First-principles data

formula, symmetry, lab value, method, volume per atom [Å^3/atom]
Mg2Pt2Zn, Immm, -, r²SCAN, 17.0
Cu5MnF12, C2/m, -, r²SCAN+U, 11.6
NbWNi6, Pmm2, -, r²SCAN, 11.8
K4Ce3ThS8, No. 166, -, r²SCAN+rVV10, 27.7
C7H2Ag2O6, C2/c, "volume = 11.17 Å³/atom (296 K, diffraction)", r²SCAN+rVV10, 10.5
Ca4Ag3Au, Pmm2, -, r²SCAN, 26.3
Fr4Br3Cl, Pm-3m, -, r²SCAN+rVV10, 48.7
FeCoGe4, No. 65, -, r²SCAN, 16.6
Ti3VRu4, Pmmm, -, r²SCAN, 14.2
Cs2PbZn2Te4, C2/m, -, r²SCAN+rVV10, 36.0
RbNa2YCl6, No. 146, -, r²SCAN+rVV10, 28.0
Zr4RhSi, No. 124, -, r²SCAN, 19.6
Ba4ZnPu3O12, No. 2, -, r²SCAN, 15.9
NaPdPb, No. 69, -, r²SCAN, 22.3
V7Ni, No. 229, -, r²SCAN, 12.8
Sr2PdPt3Zn4, No. 115, -, r²SCAN, 19.4
K3PuO4, No. 65, -, r²SCAN+U, 17.6
Ti8NiAu3, No. 123, -, r²SCAN, 16.4
Li2FeOsO6, No. 146, -, r²SCAN+U, 9.7
ScRhCu2, No. 123, -, r²SCAN, 13.9
SrFe2(SeO3)4, No. 10, -, r²SCAN+U, 14.5
Bi2Sn3S6, No. 12, -, r²SCAN+rVV10, 25.4
InGaPaCl6, No. 163, -, r²SCAN+rVV10, 32.5
LuRuB4, Pbam, -, r²SCAN, 9.8
Mn2CuZn9, No. 2, -, r²SCAN, 13.8
CsUCl6, No. 166, -, r²SCAN+U, 36.0
AgCr(PO4)2, No. 2, -, r²SCAN+U, 12.2
NaSr2, No. 139, -, r²SCAN, 50.2
Ag2ZnGa5, C2/m, -, r²SCAN, 17.2
Ba2CeGaS5, No. 36, -, r²SCAN+rVV10, 26.9
USbN, No. 129, -, r²SCAN, 19.5
CaMgAg2Au4, No. 166, -, r²SCAN, 18.9